{"formula": "ordered GaP0.6As0.4", "sg": "R3m", "xc": "GFN1-xTB (tight binding)", "Voigt–Reuss–Hill shear modulus [GPa]": 35.14, "Hill-averaged Young's modulus [GPa]": 89.07, "elastic tensor component C11 [GPa]": 115.9, "elastic tensor component C12 [GPa]": 42.04, "elastic tensor component C13 [GPa]": 33.65, "elastic tensor component C33 [GPa]": 123.9}
{"formula": "S2Sn", "case": "two-dimensional crystal", "xc": "LDA", "VBM depth below vacuum [eV]": 6.91}
{"formula": "L12 FeNi3", "xc": "PBEsol", "density of states at the Fermi level [states/eV per atom]": 0.764, "spin polarisation near the Fermi level [%]": -60.74, "maximum local spin moment [μB]": 2.863, "experiment": "ordered moment 2.97 μB (Cu3Au type, for Fe, ordered, neutron diffraction)"}
{"formula": "TiTaCoAl5", "sg": "P4/mmm", "xc": "PBE", "remark": "without LO-TO splitting", "highest-frequency Γ mode without LO–TO splitting [cm^-1]": 364}
{"formula": "CaLi4N2", "sg": "I41/amd", "case": "biaxially strained by -2.4% in the (001) plane", "xc": "PBE+D3(BJ)", "V/N [Å³ per atom]": 12.2}
{"formula": "CdZnSe2", "sg": "Cm", "xc": "LDA", "directionally averaged hole effective mass (harmonic mean) [mₑ]": 0.170}
{"formula": "CGe3Si3Sn", "sg": "Pmm2", "xc": "PET-OMAD-S (machine-learned potential)", "Voigt–Reuss–Hill shear modulus [GPa]": 50.10, "Hill-averaged Young's modulus [GPa]": 125.6}
{"formula": "AlAsGdMn2", "sg": "I4mm", "xc": "SevenNet-0 (machine-learned potential)", "Voigt–Reuss–Hill shear modulus [GPa]": 24.32, "Hill-averaged Young's modulus [GPa]": 66.82, "elastic tensor component C11 [GPa]": 104.1, "elastic tensor component C12 [GPa]": 97.09, "elastic tensor component C13 [GPa]": 65.49, "elastic tensor component C33 [GPa]": 130.8}
{"formula": "ordered In0.5Al0.5P0.5As0.5", "sg": "Pmm2", "case": "+1% [001] uniaxial strain, lateral dimensions fixed", "xc": "PBEsol", "remark": "doubtful", "mean high-frequency relative permittivity": 10.76, "n_avg (long-wavelength limit, mean over directions)": 3.281}
{"formula": "Al2BN3", "sg": "P63mc", "case": "external pressure of 4 GPa", "xc": "HSE06@PBE", "calculated bandgap energy [eV]": 5.76}
{"formula": "ordered WS0.5Se1.5", "sg": "P-6m2", "case": "ordering with P-6m2 symmetry, 15% of pairs unlike", "xc": "HSE06@PBE", "calculated bandgap energy [eV]": 1.14}
{"formula": "ScGaAl2N4", "sg": "Pm", "case": "+4.5% biaxial strain in the (010) plane, other dimensions held", "xc": "r2SCAN", "static k value": 11.3}
{"formula": "AlGeSiO6", "sg": "P2", "case": "+1.6% biaxial strain in the (001) plane, other dimensions held", "xc": "LDA", "remark": "doubtful", "E(ε) − E(0) [meV/atom]": 5.020}
{"formula": "CuTa", "sg": "P-6m2", "xc": "MACE-MPA-0 (machine-learned potential)", "elastic tensor component C44 [GPa]": 23.04, "Hill-averaged Poisson ratio": 0.439, "longitudinal sound velocity vl (polycrystalline) [km/s]": 3.444, "transverse sound velocity vt of the polycrystalline aggregate [km/s]": 1.137, "Debye temperature (elastic) [K]": 155.4}
{"formula": "Al2PAs", "sg": "R3m", "case": "+1% biaxial strain in the (0001) plane", "xc": "PBE+D3(BJ)", "calculated Eg (direct) [eV]": 2.102}
{"formula": "GePbSe3", "sg": "P3m1", "xc": "rVV10", "elastic tensor component C33 [GPa]": 56.67, "elastic tensor component C44 [GPa]": 3.99}
{"formula": "BiP3Se2Te4", "sg": "Imm2", "xc": "TPSS", "D(E) averaged from about 0.2 eV below to about 0.2 eV above EF [states/eV per atom]": 0.486}
{"formula": "CoIr2Ru3", "sg": "C2/m", "xc": "PBEsol", "a-axis length [angstrom]": 8.796, "lattice constant b [angstrom]": 2.659, "length of lattice vector c [angstrom]": 7.430, "ρ_calc [g cm⁻³]": 15.79, "mean distance to the closest neighbouring atom [angstrom]": 2.597, "β (conventional cell) [degrees]": 115.4}
{"formula": "Al2C4TaTi5", "sg": "P3m1", "case": "biaxially strained by -1.2% in the (0001) plane", "xc": "r2SCAN", "perpendicular strain ε⊥ along the (0001) normal [%]": 0.684}
{"formula": "ordered Sn0.0625Si0.25Ge0.6875", "sg": "Pm", "case": "biaxially strained by +1% in the (010) plane", "xc": "MACE-MPA-0 (machine-learned potential)", "E(ε) − E(0) [meV/atom]": 2.132, "avg. in-plane stress (+ = tension) [GPa]": 1.446}
{"formula": "NiS", "sg": "Fm-3m", "xc": "r2SCAN", "V/N [Å³ per atom]": 13.0, "experiment": "NiS (R3m): volume 13.96 Å³/atom (diffraction)"}
{"formula": "C5NbSi5Sn", "sg": "Pm", "xc": "PBEsol", "heat of formation [eV per atom]": 0.12}
{"formula": "Cd2MgF6", "sg": "P-3m1", "xc": "WC", "heat of formation [eV per atom]": -2.54}
{"formula": "Sb4S3Se3", "case": "sheet", "xc": "SCAN", "conduction band minimum below the vacuum level [eV]": 5.12}
{"formula": "rock-salt CV", "sg": "Fm-3m", "case": "external pressure of 5 GPa", "xc": "GFN1-xTB (tight binding)", "V/N [Å³ per atom]": 8.6, "experiment": "CV (Fm-3m) at ambient pressure: volume 9.14 Å³/atom (diffraction)"}
{"formula": "CGeSi4", "sg": "Imm2", "xc": "PET-OMat-S (machine-learned potential)", "heat of formation [eV per atom]": 0.28}
{"formula": "GeNiTi", "sg": "Pnma", "case": "biaxially strained by +2.4% in the (010) plane", "xc": "PET-OMAD-S (machine-learned potential)", "E(ε) − E(0) [meV/atom]": 10.96, "avg. in-plane stress (+ = tension) [GPa]": 5.360}
{"formula": "Cd2MgS2Se", "sg": "Imm2", "xc": "PBEsol", "V/N [Å³ per atom]": 25.1}
{"formula": "Mo2W", "sg": "P-3m1", "xc": "LDA", "D(E) averaged from about 0.2 eV below to about 0.2 eV above EF [states/eV per atom]": 0.560}
{"formula": "MgMnSSe", "case": "two-dimensional crystal", "xc": "r2SCAN", "remark": "not the ground state", "total magnetic moment per atom [μB/atom]": 1.25}
{"formula": "ordered Sc0.5Al0.5N", "sg": "P3m1", "xc": "LDA", "calculated bandgap energy [eV]": 3.07}
{"formula": "In4Se3S", "sg": "P3m1", "xc": "PET-OMat-S+D3(BJ) (machine-learned potential)", "lowest q = 0 optical phonon frequency ν_opt (minus sign if imaginary) [cm^-1]": 13.65}